DFT-r2SCAN gives TbBeGeH (P4/nmm) a K$_{0}$ of 93 GPa.

DFT-r2SCAN gives Ni$_{3}$Ge$_{2}$ (Pmmn) a blueshift of the highest-frequency Raman-active mode under 1% linear compression of 20.3 cm⁻¹.

r2SCAN+rVV10 gives Ba$_{2}$AuO$_{3}$ (C2/m) a theoretical E$_{gap}$ of 1.92 eV.

r2SCAN with the gap of HSE06, with independent particles predicts that RuBeSi (Fdd2) has a n$_{max}$ at 1550 nm of 4.48.

DFT-r2SCAN predicts that K$_{2}$AlOHF$_{5}$ (P2) has a formation enthalpy of -2.91 eV per atom.

DFT-r2SCAN predicts that the (110) face of Ca$_{4}$HfTi$_{3}$Si$_{4}$O$_{20}$ (P-1) has an IP of 6.74 eV.

DFT-HSE06 gives Li$_{2}$Ti$_{3}$Pt$_{2}$AuAl$_{3}$ (Imm2) a net magnetization of 0.00 μB/atom.

DFT-HSE06 gives CuNb$_{3}$O$_{8}$ (P2$_{1}$/c) a theoretical E$_{gap}$ of 2.09 eV. In the lab, it shows a band gap of 1.27 eV (powder, optical absorption edge).